Simulation summary

## AlC3Nb4 MAX phase
optB86b-vdW results
elastic constant C33: 351 GPa
elastic constant C44: 164 GPa
elastic constant C66: 152 GPa

## CuSe3Br (Pmna)
optB86b-vdW results
elastic constant C33: 62.8 GPa
elastic constant C44: 15.1 GPa
elastic constant C66: 10.9 GPa

## gamma-ClCu
rVV10 results
elastic constant C33: 58.6 GPa
elastic constant C44: 9.8 GPa
elastic constant C66: 9.8 GPa
measured: C44 = 15.35 GPa (sphalerite)

## rutile F2Mg
vdW-DF-cx results
elastic constant C33: 191 GPa
elastic constant C44: 52.0 GPa
elastic constant C66: 91.6 GPa
measured: C33 = 204.7 GPa (sellaite, single crystal), C44 = 56.64 GPa (single crystal, 300 K), C66 = 97.8 GPa (single crystal, 298 K, ultrasonic pulse)

## chalcopyrite P2SnZn
B3LYP results
elastic constant C33: 104 GPa
elastic constant C44: 53.8 GPa
elastic constant C66: 52.9 GPa

## cubic AsB
DFT (r2SCAN) results
elastic constant C33: 287 GPa

## chalcopyrite CuGaS2 (I-42d)
vdW-DF-cx results
elastic constant C33: 114 GPa
elastic constant C44: 49.5 GPa
elastic constant C66: 50.0 GPa

## α-Si2W
r2SCAN0 results
elastic constant C33: 636 GPa
elastic constant C44: 244 GPa
elastic constant C66: 236 GPa
measured: C33 = 552.3 GPa, C44 = 211.6 GPa, C66 = 217.5 GPa